Simulation summary

We ran GGA-PBEsol on the Co9MoTa2(0001) surface [R-3m, No. 166] (12.3 Å film) and found that its density of states within about 0.2 eV of the Fermi energy is 1.354 states/eV per atom.
When the hafnia(100) surface [P42/nmc, No. 137] (5.4 Å film) is calculated with PW91, the conduction band minimum below the vacuum level is 2.0 eV. In experiments on HfO2 (phase not stated), the electron affinity is 2.7 eV.
We ran HSE06@PBE on the CuPt-ordered Ga0.5Al0.5As(11-20) surface (4.0 Å film) and found that its theoretical E_gap is 2.4 eV.
We ran MS2 on a V(Al)[0] center (4-fold site) in PbAl5Ba5 [P-6m2, No. 187] (33-atom cell) and found that its density of states within about 0.4 eV of the Fermi energy is 0.422 states/eV per atom.
We ran CHGNet 0.3.0 (machine-learned potential) on the Cd3SSe2(010) surface [Imm2, No. 44] (6.4 Å film) and found that its surface formation energy is 0.2 J/m^2.
We ran LDA on a 2D sheet of ScGe2SbSe5 [P3m1, No. 156] (1 layer) (remark: doubtful) and found that its ionization potential is 6.4 eV.
When a 2D sheet of alpha-germanium selenide [Pnma, No. 62] (2 layers) is calculated with HSE06@PBE, the ionization potential is 4.8 eV. As measured, GeSe (orthorhombic (GeS-type, Pnma)) has an ionisation energy of 5.47 eV (photoemission).
When the CoMnBaAs2(100) surface [I-4m2, No. 119] (8.0 Å film) is calculated with GGA-PBE (remark: doubtful), the surface formation energy is 0.8 J/m^2.
We ran GGA-PBEsol on iron [Fm-3m, No. 225] (remark: doubtful) and found that its cell volume per atom is 10 Å³ per atom. Experiment gives Fe (Im-3m) a volume of 11.73 Å³/atom (diffraction).
We ran PBE0 on InVO4 [Cmcm] and found that its theoretical E_gap is 5.3 eV.
When an As(Ge) center in ordered Ge0.25Si0.75 [P3m1, No. 156] (under -1.5% of biaxial strain in the (0001) plane, 1 in 9) is calculated with r²SCAN (remark: doubtful: it includes the strain energy of another functional's geometry), the substitutional energy is 0.6 eV.
We ran GGA-PBEsol on the (101) surface of CuO [P42/mmc] (10.1 Å film) and found that its avg. NN distance rNN is 1.874 Å, its film thickness (nucleus to nucleus) is 8.589 Å and its minimum nearest-neighbour distance is 1.822 Å.